{"formula": "tin(IV) oxide", "sg": "C2/c", "xc": "HSE06@PBE", "calculated VBM–CBM gap [eV]": 2.26, "lab value": "SnO2 (rutile, P42/mnm): band gap 3.8 eV (powder, UV-vis-NIR diffuse reflectance)"}
{"formula": "ordered Si0.5Ge0.5", "sg": "P3m1", "xc": "PBE0", "calculated VBM–CBM gap [eV]": 1.70, "lab value": "Si0.5Ge0.5 (alloy, amorphous): optical gap 1.45 eV (film, hydrogenated a-Si,Ge:H, about 50 at.% Ge, glow discharge, Tauc plot)"}